Computed values

Within r²SCAN, monoclinic Ba(N3)Cl (P21/m, No. 11) is found to have a net magnetization of 0.00 μ_B/atom. Within r²SCAN, tetragonal K3N (P4/mmm, No. 123) is found to have a net magnetization of 0.00 μ_B/atom. tetragonal ReAlGe (P4/nmm, No. 129) was studied in r²SCAN, where its net magnetization equals 0.00 μ_B/atom. trigonal BaGe2Te2 (P-3m1, No. 164) was studied in r2SCAN+rVV10, where its net magnetization equals 0.00 μ_B/atom. Within r²SCAN, orthorhombic TiAl2 (Cmmm, No. 65) is found to have a net magnetization of 0.00 μ_B/atom. Within r²SCAN, orthorhombic La2CoO4 is found to have a net magnetization of 0.00 μ_B/atom. tetragonal SnTa4Te4 (P4/mcc, No. 124) was studied in r2SCAN+rVV10, where its net magnetization equals 0.00 μ_B/atom. Mn2Co2PdSb (P-3m1) was studied in r²SCAN, where its net magnetization equals 1.83 μ_B/atom. Within r²SCAN, trigonal LiSbSe2 (P-3m1, No. 164) is found to have a net magnetization of 0.00 μ_B/atom. Within HSE06, AgAlSe2 (P3m1) is found to have a net magnetization of 0.00 μ_B/atom. monoclinic FeCoAs2 (P21/m, No. 11) was studied in r²SCAN, where its net magnetization equals 0.00 μ_B/atom. LiAlSiI8 (P213) was studied in r²SCAN, where its net magnetization equals 0.00 μ_B/atom. monoclinic P2O2F4 (P21, No. 4) was studied in r2SCAN+D4, where its net magnetization equals 0.00 μ_B/atom. In the lab, Fe0.75Co0.25 (alloy, Im-3m) shows a saturation moment per atom of 2.45 μB (magnetization). D03 Fe3Co was studied in PBE, where its net magnetization equals 2.32 μ_B/atom. rhombohedral Li2CaCd4P4 (R-3m, No. 166) was studied in r²SCAN, where its net magnetization equals 0.00 μ_B/atom. orthorhombic GaTeBr (Pnnm, No. 58) was studied in r2SCAN+D4, where its net magnetization equals 0.00 μ_B/atom.